Simulation summary

HSE06+D3(BJ) run on BaBi2F12 in P-1, Cl replacing F (site 4 of 6), 1 in 24 finished: computed max. energy gap near EF = 5.219 eV, computed highest occupied to lowest unoccupied eigenvalue gap = 3.258 eV
DFT-HSE06 run on ilmenite CdSnO3 in R-3, N replacing O, 1 in 24 finished: computed max. energy gap near EF = 2.298 eV, computed highest occupied to lowest unoccupied eigenvalue gap = 2.298 eV, net spin magnetization integrated over the cell = 1 μ_B, largest local spin magnetic moment μ_spin = 0.737 μ_B [experiment: undoped CdSnO3 (ilmenite, R-3): band gap 3.07 eV]
B3LYP run on orthorhombic perovskite BaTiO3 finished: computed max. energy gap near EF = 4.395 eV, computed highest occupied to lowest unoccupied eigenvalue gap = 4.395 eV [experiment: BaTiO3 (P4mm): band gap 3.3 eV (n-type)]
sX-LDA run on Sr2B2S5 in P1, P replacing S (site 5 of 5), 1 in 20 finished: computed max. energy gap near EF = 1.490 eV, computed highest occupied to lowest unoccupied eigenvalue gap = 1.490 eV, net spin magnetization integrated over the cell = 1 μ_B, largest local spin magnetic moment μ_spin = 0.377 μ_B
HSE06+D3(BJ) run on LuSBr in Pmmn, I replacing S, 1 in 8 finished: computed max. energy gap near EF = 3.442 eV, computed highest occupied to lowest unoccupied eigenvalue gap = 0.000 eV
HSE12 run on CuHg2GaTe4 in I-4, neutral Te vacancy, 32-atom cell finished: computed max. energy gap near EF = 1.301 eV, computed highest occupied to lowest unoccupied eigenvalue gap = 1.301 eV
PBE0 run on RbSe in P31m, Cs substituting for Rb (site 1 of 2), 1 in 18 finished: computed max. energy gap near EF = 2.687 eV, computed highest occupied to lowest unoccupied eigenvalue gap = 2.687 eV
DFT-r2SCAN run on CdZn3SeTe3 in R3m, I substituting for Te (site 3 of 3), 1 in 12 finished: computed max. energy gap near EF = 1.395 eV, computed highest occupied to lowest unoccupied eigenvalue gap = 0.000 eV
HSE06+D3(BJ) run on Ga2Te5 in C2/m, neutral Te-on-Ga antisite, 35-atom cell finished: computed max. energy gap near EF = 0.790 eV, computed highest occupied to lowest unoccupied eigenvalue gap = 0.000 eV [experiment: Ga2Te5 (I4/m): smallest direct gap 1.36 eV (film, optical absorption corrected for scattering)]
DFT-HSE06 run on Pb7Se6Te in P-1 finished: computed max. energy gap near EF = 0.805 eV, computed highest occupied to lowest unoccupied eigenvalue gap = 0.805 eV
DSH run on CsLiMgS2 in I-4m2, neutral Li vacancy, 25-atom cell finished: computed max. energy gap near EF = 4.157 eV, computed highest occupied to lowest unoccupied eigenvalue gap = 1.024 eV, net spin magnetization integrated over the cell = 1 μ_B, largest local spin magnetic moment μ_spin = 0.192 μ_B
SOGGA run on Al3As2Sb in P1, neutral Al vacancy (site 5 of 6), 24-atom cell finished: computed max. energy gap near EF = 0.795 eV, computed highest occupied to lowest unoccupied eigenvalue gap = 0.000 eV